Calculated properties

r²SCAN+rVV10 predicts that monoclinic Y2OCl4 (P21/m, #11) has a computed energy gap of 3.30 eV.

DD-r²SCANH with spin-orbit coupling gives rhombohedral LiAuF2 (R-3m, #166) a computed energy gap of 2.54 eV.

HSE06 hybrid DFT predicts that tetragonal TlAlS2 (I4/mcm, #140) has a computed energy gap of 1.23 eV.

HSE06 hybrid DFT gives monoclinic ordered Na0.2Li0.8F (C2/m, #12) a computed energy gap of 10.49 eV.

HSE06 hybrid DFT predicts that niobium trisulphide-I has a computed energy gap of 1.09 eV. When it is measured, the band gap is 1.0 eV (photoconduction edge).

HSE06 hybrid DFT predicts that PdPt3S4 (P42/m) has a computed energy gap of 0.88 eV.

HSE06 hybrid DFT gives triclinic Li2Al2SeSCl4 (P1, #1) a computed energy gap of 5.18 eV.

HSE06 hybrid DFT gives kesterite CZGeSe a computed energy gap of 1.16 eV. In the lab, it shows a band gap of 1.38 eV (powder, diffuse reflectance).

DD-r²SCANH with spin-orbit coupling gives trigonal Ir3TeBr7 (P3m1, #156) a computed energy gap of 2.43 eV.

HSE06 hybrid DFT predicts that LiLuS2 (R-3m) has a computed energy gap of 2.98 eV.

HSE06 hybrid DFT predicts that monoclinic Y4Si2Te9 (C2/m, #12) has a computed energy gap of 1.31 eV.

HSE06 hybrid DFT gives tetragonal NaSr2AuO4 (P4/mmm, #123) a computed energy gap of 3.14 eV.

HSE06 hybrid DFT gives Ba3Mo2O5I2 (I4/mmm) a computed energy gap of 2.01 eV.

GW (G0W0 from r²SCAN) gives orthorhombic CaH(NH2) (Pnma, #62) a computed energy gap of 6.33 eV.

HSE06 hybrid DFT gives rhombohedral KTlO2 (R-3m, #166) a computed energy gap of 2.02 eV.

HSE06 hybrid DFT gives tetragonal Zr(IO3)4 (P4/n, #85) a computed energy gap of 4.76 eV.

HSE06 hybrid DFT predicts that tetragonal Rb2SrTa2O7 (I4/mmm, #139) has a computed energy gap of 3.61 eV.

HSE06 hybrid DFT gives tetragonal potassium lutetium tetrafluoride (I41/amd, #141) a computed energy gap of 8.92 eV.

HSE06 hybrid DFT predicts that trigonal Cs3La2Cl9 (P-3m1, #164) has a computed energy gap of 5.87 eV.

r²SCAN+U gives MnBr2 (C2/m) a computed energy gap of 3.52 eV. In experiments on MnBr2 (P-3m1), the band gap is 4.4 eV (film, 1 layer, 1.7 K, scanning tunnelling spectroscopy).

r2SCAN meta-GGA gives hexagonal ScNbVB6 (P-6m2, #187) a computed energy gap of 0.00 eV.

r²SCAN+rVV10 predicts that orthorhombic ordered La2BeSb2.5As1.5 (Pmm2, #25) has a computed energy gap of 0.00 eV.

DD-r²SCANH with spin-orbit coupling predicts that monoclinic LiBiP2O7 (C2, #5) has a computed energy gap of 5.51 eV.

r²SCAN+rVV10 gives rhombohedral Ba2OS (R-3m, #166) a computed energy gap of 2.35 eV.

DFT (PBE) gives CaTeO3 (P63mc) a computed energy gap of 4.26 eV.

an optimally tuned hybrid with spin-orbit coupling gives tetragonal CsCuWSe4 (I-4, #82) a computed energy gap of 2.35 eV.

r2SCAN meta-GGA gives rhombohedral Pd5Ag2ZnSn2 (R-3m, #166) a computed energy gap of 0.00 eV.

HSE06 hybrid DFT gives SbTeI (P3m1) a computed energy gap of 1.33 eV. When SbTeI (phase not stated) is measured, the optical gap is 1.25 eV (along c, light polarised E parallel to c).

r2SCAN meta-GGA gives tetragonal Gd3Ag7In2 (I4/mmm, #139) a computed energy gap of 0.00 eV.

HSE06 hybrid DFT gives spinel CaY2S4 a computed energy gap of 3.53 eV.

r2SCAN meta-GGA predicts that trigonal UAu2Bi2 (P-3m1, #164) has a computed energy gap of 0.00 eV.

HSE06 hybrid DFT gives orthorhombic LaBiO2Te (Cmcm, #63) a computed energy gap of 1.64 eV.